First-principles data

Mg$_{3}$Si$_{2}$, thin film exposing the (100) face, t ≈ 8 Å, outermost Mg atoms replaced with Li / TM / calculated bandgap: 0.00 eV
rhombohedral SrCu$_{3}$ (R$\bar{3}$m), (11$\bar{2}$0) surface plane, slab thickness = 8.3 Å / DFT (PBEsol) / calculated bandgap: 0.00 eV
trigonal MgIr$_{2}$Sn$_{2}$ (P$\bar{3}$m1) / r2SCAN meta-GGA / calculated bandgap: 0.00 eV
Ca2MgIn6, (10-10) film, about 11 Å thick (on the ordered crystal's own axes) / DFT-LDA / calculated bandgap: 0.00 eV
trigonal BeZnSeTe (P3m1) / DFT-LDA / calculated bandgap: 1.24 eV
NiAg2Cu4 (I4mm), (100) surface, 4.1 Å film / r2SCAN meta-GGA / calculated bandgap: 0.00 eV
AlAsO4 (Cmmm), (100) surface, 12.0 Å film / DFT-LDA / calculated bandgap: 0.00 eV
In8Se (I4/mmm), (110) surface, 16.0 Å film / DFT (PBEsol) / calculated bandgap: 0.00 eV
CdSiP2 (I-42d) / HSE06 hybrid DFT / calculated bandgap: 2.01 eV [experiment: band gap 2.2 eV (chalcopyrite, 298 K)]
orthorhombic RhPt$_{2}$B (Pmmn), (1 0 0) surface plane, slab thickness = 8.3 Å / HSE12s / calculated bandgap: 0.00 eV
tetragonal MgRh$_{4}$Ge$_{6}$ (I$\bar{4}$2m) / r2SCAN meta-GGA / calculated bandgap: 0.00 eV
tetragonal Sc$_{3}$RhAu$_{2}$ (P4/mmm), (1 1 0) surface plane, slab thickness = 9.3 Å / HSE06 hybrid DFT / calculated bandgap: 0.00 eV
orthorhombic TiBi$_{2}$ (Fddd), (0 1 0) surface plane, slab thickness = 7.6 Å / HSE06 hybrid DFT / calculated bandgap: 0.00 eV
tetragonal Ta$_{8}$W (I4/mmm), (1 0 0) surface plane, slab thickness = 19.6 Å / r²SCAN+SOC / calculated bandgap: 0.00 eV
tetragonal Ti$_{4}$CrGa$_{3}$ (I4/mmm), (1 0 0) surface plane, slab thickness = 8.5 Å / DFT (PBEsol) / calculated bandgap: 0.00 eV
orthorhombic WPt$_{2}$ (Cmcm), (0 0 1) surface plane, slab thickness = 4.5 Å / HSE06 hybrid DFT / calculated bandgap: 0.00 eV
rhombohedral Ni$_{2}$CuAl$_{2}$ (R3m), (11$\bar{2}$0) surface plane, slab thickness = 9.3 Å / HSE06 hybrid DFT / calculated bandgap: 0.00 eV
HfZrCSb (P-3m1), (11-20) surface, 8.5 Å film / HSE06 hybrid DFT / calculated bandgap: 0.00 eV
tetragonal Ir$_{2}$AuSi$_{2}$ (I4/mmm) / HISS+SOC / calculated bandgap: 0.00 eV
tetragonal Sc$_{5}$PtNi$_{4}$ (P4/mmm), (1 0 1) surface plane, slab thickness = 9.3 Å / WC / calculated bandgap: 0.00 eV
triclinic Cu$_{4}$Cd$_{2}$SiGeSe$_{4}$Te$_{4}$ (P1) / r²SCAN0 / calculated bandgap: 1.86 eV
Fe2Pd6Au (Fmmm), (001) surface, 11.7 Å film / HSE06 hybrid DFT / calculated bandgap: 0.00 eV
SrCrO4 (Imma) / LDA+U / calculated bandgap: 2.87 eV [experiment: SrCrO4 (monazite-type, P21/c): band gap 2.45 eV (optical absorption)]
triclinic AuCuSn$_{3}$ (P$\bar{1}$), (1 1 0) surface plane, slab thickness = 7.6 Å / HSE06 hybrid DFT / calculated bandgap: 0.00 eV